DFT results

r2SCAN+D3(BJ) predicts that tellurium at the phosphorus position in AlNa₃P₂ (No. 72) (25% Te-doped) has a calculated max. energy gap near E_F of 1.952 eV and a calculated occupied-unoccupied gap of 0.000 eV.
DFT (PBEsol) predicts that Al₂CuPt₂ (No. 156) has a density of states within about 0.4 eV of the Fermi energy of 0.421 states/eV per atom.
DFT (PBE) gives a (1 1 0)-oriented zinc-blende AlN surface (7.7 Å thick layer) a calculated minimum direct energy gap of 2.734 eV. When AlN (F-43m) is measured, the smallest direct gap is 5.93 eV (film, spectroscopic ellipsometry).
r2SCAN meta-GGA gives a (1 0 0)-oriented InNi₂La₂ surface (No. 127) (7.5 Å thick layer) a density of states within about 0.2 eV of the Fermi energy of 0.718 states/eV per atom.
PBEsol+U+D3 gives AgCu3O2 (R-3m) an electron effective mass of 0.94 m_e.
r2SCAN meta-GGA gives Ga7AlN8 (Cm) a unit-cell parameter a of 10.32 Å, a length of lattice vector b of 6.346 Å and a c-axis lattice parameter of 7.539 Å.
r2SCAN meta-GGA predicts that a (1 1 0)-oriented AlCo₂Fe₃ surface (No. 123) (3.9 Å thick layer) has a net spin moment of 1.94 Bohr magnetons per atom.
PBEsol+D3(BJ) predicts that the (110) surface of zinc-blende BP (F-43m) (8.0 Å film) has a calculated bandgap of 0.41 eV. In the lab, bulk BP (F-43m) shows a band gap of 2.0 eV (300 K).
LAK gives a (1 1 0)-oriented CaC₂-I surface (No. 139) (16.2 Å thick layer) a conduction band minimum below the vacuum level of 3.31 eV.
HSE06@PBE predicts that ordered Sn₀.₅Ge₀.₅O₂ (No. 65) has a calculated bandgap of 2.76 eV.
PET-OMat-S (machine-learned potential) gives ordered Cs₀.₅K₀.₅Br (No. 164) a mean atomic volume of 43.8 A^3/atom.
DFT (PBEsol) predicts that PdK₂Br₃Cl (No. 38) has a mean nearest-neighbor distance d_NN(Cl) of 2.311 Å.